Calculated properties

## Cu3C in #167
DFT-LDA results
theoretical band gap: 0.00 eV

## Cd7HgSe8 in #156, keeping the Cd7HgS8 lattice
HSE06 hybrid DFT results
theoretical band gap: 1.39 eV

## naquite (iron monosilicide)
HSE06 hybrid DFT results
theoretical band gap: 1.47 eV
lab value: band gap = 0.06 eV (cubic, approximate, below 100 K; gap closes at higher temperature)

## Na2HgO2 in #139
B3LYP results
theoretical band gap: 3.38 eV

## D019 Ni3Sn
SOGGA results
theoretical band gap: 0.00 eV
lab value: band gap = 0 eV (a metal, no gap)

## RbKTl2In4Te4 in C2/m
rMGGAC results
theoretical band gap: 0.00 eV

## Mg2Cu3PtZn6 in #44
HSEsol results
theoretical band gap: 0.00 eV

## Ge5SSe3Te in R3m, -1% biaxial strain in the (0001) plane
HSE06 hybrid DFT results
theoretical band gap: 0.36 eV